Computed values

| crystal | space group | case | method | remark | result | measured |
|---|---|---|---|---|---|---|
| Mg2HgSeTe2 | I-4m2 | - | GGA-PBEsol | - | mean atomic volume 31.2 Å^3/atom | - |
| Cs3CdCl5 | I4/mcm | - | GGA-PBEsol | - | mean atomic volume 34.7 Å^3/atom | - |
| LaAs3O9 | C2221 | - | SevenNet-l3i5 (machine-learned potential) | - | E_form -1.66 eV per atom | - |
| CuPt-ordered In2PAs | - | +2% (0001) biaxial strain, out-of-plane dimension fixed | GGA-PBEsol | doubtful: the gap is so narrow that the bands may be crossed or inverted | calculated bandgap 0.02 eV | - |
| Cs2NaInCl6 | Fm-3m | - | GGA-PBEsol | without LO-TO splitting | highest phonon wavenumber at q = 0 (without LO–TO splitting) 285 1/cm | highest zone-centre phonon = 294.6 cm⁻¹ (single crystal, Raman spectroscopy) |
| MgZnSe2 | P4/mmm | +4.5% shear deformation between [110] and [001] | WC | - | strain energy E_s 4.885 meV/atom; σ_shear 1.749 GPa | - |
| TiSi6C7 | R3m | - | GGA-PBEsol | - | electron effective mass m* 1.10 m0 | - |
| VSn2 | P6422 | - | PW91 | - | magnetic moment 0.16 μ_B/atom | - |
| Al2CO | P-6m2 | - | GGA-PBEsol | - | calculated bandgap 1.98 eV | - |
| CdHgSSe | P3m1 | under uniaxial strain of +0.75% in the [11-20] direction | Stillinger-Weber (force field) | - | strain energy E_s 0.348 meV/atom; σ_uniaxial (tensile > 0) 0.563 GPa | - |
| MgGeZn4O6 | P3m1 | - | GGA-PBEsol | - | m_h* (harmonic average over directions) 3.017 m0 | - |
| Sr2ZrSnO6 | P4/mmm | - | rigid-ion Morse (force field) | - | G_VRH 96.27 GPa; modulus of elasticity (Hill average) 242.3 GPa; C11 289.3 GPa; C12 129.7 GPa; C13 79.88 GPa; C33 348.6 GPa | - |
| EuH2 | Pnma | +1.5% (001) biaxial strain | SCAN | - | magnetic moment 2.33 μ_B/atom | - |
| alpha-V2O5 | - | - | GGA-PBEsol | - | lattice parameter a 3.543 Å; lattice parameter b 11.59 Å; c 4.259 Å; mass density 3.454 g cm⁻³; mean nearest-neighbor separation 1.696 Å | a = 3.545, b = 11.498, c = 4.345 Å (diffraction, on the paper's own axes), density = 3.357 g/cm³ |
| Zn3Se2Te | P3m1 | - | GGA-PBEsol | - | mean atomic volume 24.2 Å^3/atom | - |
| InGaS2 | - | 2D sheet, in-plane ε_xx = ε_yy = -2% | GGA-PBEsol | doubtful | electron effective mass m* 0.23 m0 | - |
| Mo3S4Te2 | - | 2D sheet, uniaxial strain ε_xx = +0.8%, x ∥ shortest lattice vector | GGA-PBEsol | doubtful | ionisation energy 4.88 eV | - |
| YAP (YAlO3) | - | under uniaxial strain of -2% in the [001] direction | GGA-PBEsol | - | lattice parameter a 5.362 Å; lattice parameter b 7.409 Å; c 5.059 Å; mass density 5.416 g cm⁻³; mean nearest-neighbor separation 1.962 Å; distance from yttrium to the closest atom in its first coordination shell 2.225 Å | YAlO3 (perovskite, Pnma): a = 3.68 Å (pseudocubic one-formula cell, on the paper's own axes); unstrained YAlO3 (orthorhombic perovskite, Pnma): density = 5.35 g/cm³ |
| MgZnO2 | P3m1 | under uniaxial strain of -0.75% in the [11-20] direction | GGA-PBE | - | mean transverse strain ε_trans 0.263 % | - |
| GeTi3O8 | Pmmm | on the lattice of HfTi3O8 | GFN1-xTB (tight binding) | - | electron effective mass m* 1.55 m0 | - |
| Li2F | P-3m1 | - | GGA-PBEsol | - | mean atomic volume 11.8 Å^3/atom | - |
| Mn6AgZnN2 | P4/mmm | - | SevenNet-0 (machine-learned potential) | - | mean atomic volume 12.0 Å^3/atom | - |
| BaCuZrO4 | I4mm | - | MACE-MPA-0 (machine-learned potential) | - | mean atomic volume 14.0 Å^3/atom | - |
| LaF3 | Pnma | under uniaxial strain of +0.5% in the [100] direction | GGA-PBE | without LO-TO splitting | highest phonon wavenumber at q = 0 (without LO–TO splitting) 431 1/cm | - |